In2O3 (P6_3/mmc, No. 194), at p = 6 GPa by GGA-PBEsol → calculated min. direct gap 1.255 eV [lab value: In2O3 (cubic bixbyite, Ia-3) at ambient pressure: band gap 2.9 eV]
PbB2SO2F2 (Cm, No. 8) by r2SCAN+rVV10 → calculated density 5.504 g/cm^3, mean distance to the closest neighbouring atom 1.645 angstrom, lattice parameter a 4.551 angstrom, b-axis lattice constant 9.240 angstrom, unit-cell parameter c 4.781 angstrom, interaxial angle β in the conventional cell 96.73 deg
hexagonal LiI by HSE06+BSE → binding energy E_bind of the lowest momentum-direct exciton 0.548 eV, lowest dipole-allowed exciton energy 4.856 eV, n_BSE(589 nm) 2.035 [lab value: LiI (Fm-3m): refractive index 1.96 (298 K, Eu-activated)]
CaB2O4 (Cccm) by SevenNet-0 (machine-learned potential) → K_0 102 GPa